Task: estimate the r2SCAN result for Ba3In2O6 (space group I4/mmm) (-1% biaxial strain in the (110) plane).
Answer: volume 17.1 Å³ per atom
In experiments on unstrained Ba3In2O6 (I4/mmm), the volume is 17.33 Å³/atom (diffraction).

Q: What does HSE06 give for IrAu2 (space group I4/mmm)?
A: The calculated band gap is 0.00 eV.